Simulation summary

When Rb2SrF2I2 (space group I4/mmm) is calculated with DFT-PBEsol, the average electron effective mass is 0.34 m0.
When Ta8Hg (space group I4/mmm, #139) (+1.6% [110] uniaxial strain) is calculated with DFT-PBEsol, the V/N is 18.0 Å³ per atom.
We ran DFT-r2SCAN on Ni2NbGe2 (space group I4/mmm, #139) and found that its average DOS within approximately ±0.2 eV of the Fermi level is 0.564 states/eV per atom.
We ran RPA@r²SCAN on Sc2CF2 (space group P-3m1, #164) and found that its formation enthalpy is -2.62 eV/atom.
When Li2Ba2BiSb (space group Imma, #74) (+2% biaxial strain parallel to (001)) is calculated with MACE-MPA-0 (machine-learned potential), the V/N is 32.8 Å³ per atom.
When Pu2SOH2 (space group P-4m2) is calculated with SevenNet-l3i5 (machine-learned potential), the formation enthalpy is -1.52 eV/atom.
When LiMgPtBi (space group F-43m) is calculated with DFT-HSE06, the lowest optical phonon frequency at Γ (imaginary shown as negative) is 75.15 cm-1.
We ran MACE-MPA-0 (machine-learned potential) on Ba4N2BrI (space group R-3m, #166) and found that its lowest optical phonon frequency at Γ (imaginary shown as negative) is 30.92 cm-1.
When Mg3Cd2HgSe6 (space group P3m1, #156) (P = 8 GPa) is calculated with SCAN, the reciprocal of the direction-averaged inverse hole effective mass is 0.373 m0.
When Se3Te2 (space group Cc, #9) (+2.4% biaxial strain parallel to (001)) is calculated with rev-vdW-DF2, the unit cell dimension a is 8.954 Å, the lattice parameter b is 14.04 Å, the lattice constant c is 6.563 Å, the D_calc is 4.536 g/cc, the average nearest-neighbor distance is 2.519 Å and the shortest Se–X distance (X in the first shell) is 2.450 Å.
We ran DFT-r2SCAN on CaZn5Se2Te4 (space group P3m1, #156) and found that its average electron effective mass is 0.15 m0.
We ran DFT-PBEsol on HfMo2Se8 (space group P-3m1, #164) (remark: doubtful: the gap is so narrow that the bands may be inverted) and found that its reciprocal of the direction-averaged inverse hole effective mass is 0.495 m0.
We ran DFT-r2SCAN on V2FeCo3 (space group C2) (+3% biaxial strain in the (001) plane) (remark: doubtful) and found that its average DOS within approximately ±0.2 eV of the Fermi level is 0.962 states/eV per atom, its spin polarization P close to the Fermi level is -33.53 % and its largest local spin magnetic moment μ_spin is 2.563 Bohr magnetons.
We ran mTASK on Al7PAs2Sb4 (space group R3m, #160) (P = 4 GPa) and found that its calculated minimum direct band gap is 2.047 eV.
Measurements on SiO2 (P42/mnm) find a volume of 7.79 Å³/atom (diffraction). We ran vdW-DF2 on stishovite (silica) (space group P4_2/mnm, #136) and found that its V/N is 8.3 Å³ per atom.
We ran r²SCAN+SOC on V2CrFe (space group Fm-3m, #225) (lattice fixed to that of V2MoFe) (remark: doubtful: the run may have ended in a false, metastable or unconverged electronic or spin state) and found that its total magnetic moment per atom is 0.00 μB/atom.
When Ti2CrCoPt2Al2 (space group P4mm, #99) is calculated with PET-OMat-S (machine-learned potential), the configurational energy (P-4m2 ordering taken as zero) is 45.13 meV per atom.
We ran DFT-PBEsol on CaB2Se4 (space group I4/m, #87) and found that its V/N is 21.0 Å³ per atom.
In experiments on Cu3Sb (phase not stated), the formation enthalpy is -2.5 kcal/mol (298 K). When tricopper antimonide (Cu3Sb) (space group Pm-3m, #221) is calculated with revTPSS, the formation enthalpy is 0.04 eV/atom.
We ran HLE16 on CuPS3 (space group P4_2/mnm, #136) and found that its reciprocal of the direction-averaged inverse hole effective mass is 1.583 m0.
We ran BEEF-vdW on Ni4Au3 (space group I4/mmm, #139) (remark: doubtful: it relaxed to a cell whose proportions differ from the given one's by over 8%) and found that its total magnetic moment per atom is 0.29 μB/atom.
When ScInPbCl6 (space group P312, #149) is calculated with DFT-PBEsol, the average electron effective mass is 3.20 m0.
We ran SOGGA on Al2B5N4P3 (space group R3m, #160) (lattice fixed to that of Al2B5N4As3) and found that its average DOS within approximately ±0.4 eV of the Fermi level is 0.126 states/eV per atom.
When Ag2Ni (space group P-3m1, #164) (lattice fixed to that of Pt2Ni) is calculated with vdW-DF2, the average DOS within approximately ±0.2 eV of the Fermi level is 0.750 states/eV per atom and the average Fermi velocity is 4.119 10⁵ m/s.
When In2Sc3AlN6 (space group Pm, #6) is calculated with DFT-PBEsol, the V/N is 11.2 Å³ per atom.
We ran HSEsol on LaMn3O4 (space group Pm-3n, #223) and found that its average DOS within approximately ±0.4 eV of the Fermi level is 0.157 states/eV per atom, its spin polarization P close to the Fermi level is -42.45 % and its largest local spin magnetic moment μ_spin is 4.123 Bohr magnetons.
When MnCo7 (space group Fm-3m, #225) (+2% biaxial strain parallel to (001)) is calculated with DFT (LDA), the calculated band gap is 0.00 eV.
We ran DFT-HSE06 on Ba2NiPtO6 (space group P3m1, #156) and found that its calculated band gap is 2.45 eV.
When Sc2Fe2CoAl (space group C2/m, #12) (+2% biaxial strain parallel to (100)) is calculated with SevenNet-l3i5 (machine-learned potential), the strain-induced change in total energy is 5.358 meV per atom and the average of the two in-plane principal stresses (tension taken as positive) is 2.886 GPa.
We ran PBEsol+DMFT on SbCr2AlO6 (space group R3, #146) and found that its maximum PM-phase persistent d-shell moment is 2.919 Bohr magnetons and its largest unscreened (instantaneous) d-shell local moment is 3.051 Bohr magnetons.
When Al5PAs4 (space group Imm2, #44) is calculated with DFT-PBEsol, the formation enthalpy is -0.46 eV/atom.
When ZrNb2WS8 (space group P3m1) is calculated with r²SCAN+D3(BJ), the V/N is 19.8 Å³ per atom.